Simulation summary

Compound & Symmetry & System & Functional & Remark & Calculated VBM–CBM gap [eV] & measured \\
\hline
AlIn5P2As4 & #6 & - & GGA-PBEsol & - & 0.00 & - \\
ordered Hg3P0.5As1.5 & #166 & - & HSE03 & - & 0.00 & - \\
ordered Hf0.25Ti0.75O2 & #8 & sheared by +1.2% between the [001] and [010] axes & HSE06 & - & 4.47 & - \\
9R-ZnS & #160 & - & AM05 & - & 2.25 & ZnS (F-43m): band gap 3.7 eV (295 K, optical transmission) \\
TiTaN & #129 & (100) in-plane biaxial strain of -1% & r²SCAN & - & 0.00 & - \\
Al3GaInP5 & #44 & +2.4% (010) biaxial strain, out-of-plane dimension fixed & GGA-PBE & - & 1.37 & - \\
ordered Ge0.125Si0.875 & #6 & sheared by +4.5% between the [010] and [100] axes & LDA & doubtful: the gap is so narrow that the bands may be crossed or inverted & 0.10 & - \\
ordered GeSe0.25Te0.75 & #12 & under 2 GPa pressure & HSE06@PBE & - & 0.41 & - \\
Pb2RbPBr2 & #187 & - & GW (G0W0@PBE) & - & 0.65 & - \\
CuSbPCl & #156 & (0001) in-plane biaxial strain of -0.75% & revPBE+D3(BJ) & doubtful: the k-points may have missed a band edge, or a crossing of bands & 0.46 & - \\
In3ScY2N6 & #5 & uniaxial strain ∥ [001]: +2.4% & GW (G0W0@PBE) & - & 1.70 & - \\
rhombohedral Bi & - & - & MS2 & - & 0.00 & smallest direct gap 0.01 eV (0 K, L-point gap of a semimetal, indirect band overlap) \\
CdI2-type MgI2 & - & - & HSE06@PBE & - & 4.44 & - \\
In2GeHfO7 & Cm & -1.5% biaxial strain in the (001) plane & HSE06@PBE & - & 4.21 & - \\
ReNbSe4 & #187 & at the lattice parameters of NbReS4 & LDA & - & 0.00 & - \\
Mo3TiN4 & #187 & - & MS2 & - & 0.00 & - \\
NiTi2 & #227 & under 6 GPa pressure & WC & - & 0.00 & - \\
AlCoMnSi & #216 & uniaxial strain ∥ [111]: -0.75% & optB88-vdW & - & 0.00 & - \\
HfSSe & P3m1 & - & optB88-vdW & - & 0.59 & - \\
MoVSSe3 & P3m1 & +2% biaxial strain in the (0001) plane, other dimensions held & r2SCAN+rVV10 & - & 0.00 & - \\
SnGeSb4Te8 & #10 & uniaxially strained by +1.5% along [100], zero transverse strain & rev-vdW-DF2 & doubtful: the gap is so narrow that the bands may be crossed or inverted & 0.12 & - \\
Zn2HgSeTe2 & #156 & -3.6% (0001) biaxial strain, out-of-plane dimension fixed & PBEsol0 & - & 0.47 & - \\
ordered Ge0.25Si0.75 & #115 & (100) in-plane biaxial strain of -3% & LDA & - & 0.00 & - \\
ordered Hf0.25Zr0.75O2 & #3 & - & GW (G0W0@PBEsol) & - & 6.10 & - \\
SnZrPb2O6 & #123 & - & HSE06@PBE & - & 3.57 & - \\
LiInSe2 & Pna21 & -3% biaxial strain in the (010) plane & PBEsol+D3 & - & 1.64 & unstrained LiInSe2 (Pna21): band gap 2.83 eV (298 K) \\
Ti2NbZrGe2Si6 & #5 & - & GGA-PBEsol & - & 0.00 & - \\
Bi2O2Se & #139 & - & GGA-PBE & - & 0.38 & - \\
ordered Mg0.75Zn0.25S & #123 & - & r²SCAN & - & 1.57 & - \\
Ag2NiSn & P4/nmm & +3% biaxial strain in the (110) plane & vdW-DF2 & - & 0.00 & - \\
BeBrCl & #46 & uniaxial strain ∥ [001]: -2% & HSE06@PBE & - & 7.02 & - \\
TiGe & #216 & - & HSE06 & doubtful: the step to a band edge, which was taken from another method's bands, may not hold here & 0.68 & - \\